Computed values

- Cu3MgV4O14 (space group P1): r2SCAN+U largest local moment 0.67 Bohr magnetons, saturation magnetisation μ_0M_s 0.04 T, energy advantage of parallel spin alignment over the best alternative arrangement -10 meV per magnetic atom
- cupric chromite (space group I41/amd): HSE06+D3 largest local moment 2.41 Bohr magnetons, saturation magnetisation μ_0M_s 0.00 T, energy advantage of parallel spin alignment over the best alternative arrangement -16 meV per magnetic atom [experiment: ordered moment 2.61 μB (for Cr, the total of its ferrimagnetic and antiferromagnetic components, at 2 K, by neutron diffraction, on a powder), saturation moment per atom 0.071 μB (tetragonal spinel (c/a < 1), approximate)]